Calculated properties

1. CoPt (space group Pm-3m), on the lattice of CoFe: DFT (PBEsol) N(E) within ~0.2 eV of EF 1.756 states/eV per atom, spin polarisation in the vicinity of the Fermi level -45.02 %, elastic constant C12 544.5 GPa, elastic constant C44 257.1 GPa, highest spin moment of any atom 1.195 μ_B [experiment: CoPt (P4/mmm): ordered moment 1.7 μB (for Co, on a powder)]